Calculated properties

crystal & symmetry & system & method & average volume per atom [Å3/atom] & experiment \\
\hline
BeY6C5 & P6_3/mcm, hexagonal & - & r²SCAN+rVV10 & 17.3 & - \\
Au2PdZr & Pmmn, orthorhombic & - & r2SCAN meta-GGA & 17.5 & - \\
BeCo6Ta & Fm-3m, cubic & - & r2SCAN meta-GGA & 11.3 & - \\
Al2FeTe4 & R-3m, rhombohedral & - & r²SCAN+rVV10 & 29.5 & - \\
ZrCuNS & R-3m, rhombohedral & - & r2SCAN meta-GGA & 14.3 & - \\
BeMgSiC2 & P3m1, trigonal & - & r2SCAN meta-GGA & 9.5 & - \\
zircon-type ScAsO4 & I41/amd & - & r2SCAN meta-GGA & 11.5 & - \\
Ga2CdCaBaGeO8 & Pc, monoclinic & - & r2SCAN meta-GGA & 14.6 & - \\
Fe7AuB7 & Cmcm & - & r2SCAN meta-GGA & 8.7 & - \\
PtRhSb2 & P-6m2, hexagonal & - & OFR2 & 19.7 & - \\
CoNiTe4 & P2/m, monoclinic & - & r2SCAN meta-GGA & 22.9 & - \\
Hf3Sb2N2 & R-3m, rhombohedral & - & r2SCAN meta-GGA & 18.1 & - \\
Be5Se3F10 & R-3 & - & HSE06 hybrid DFT & 15.6 & - \\
CoCaSi2 & R-3m, rhombohedral & - & r2SCAN meta-GGA & 17.1 & - \\
VNa3Se4 & P-42_1c, tetragonal & - & r²SCAN+rVV10 & 24.2 & - \\
Cu4LaCa & P6/mmm, hexagonal & - & r2SCAN meta-GGA & 20.1 & - \\
AgTiIO6 & P312 & - & r2SCAN meta-GGA & 13.2 & - \\
ZnCuNi2 & P4/mmm, tetragonal & - & r2SCAN meta-GGA & 11.3 & - \\
Be2Pt3Y & P6/mmm, hexagonal & - & DFT (PBEsol) & 14.7 & - \\
ScBeZnMgNaSe5 & Pm, monoclinic & - & r2SCAN meta-GGA & 21.4 & - \\
Ga9Cu2Ir4 & Cm, monoclinic & without spin polarization & r2SCAN meta-GGA & 15.6 & - \\
TaInSr2O6 & P2_1/c, monoclinic & - & r2SCAN meta-GGA & 13.4 & volume = 13.35 Å³/atom (diffraction) \\
VSbO5 & Pnma, orthorhombic & - & r²SCAN+U & 13.9 & - \\
BiHf3Se & P4/nmm, tetragonal & - & rev-vdW-DF2 & 22.9 & - \\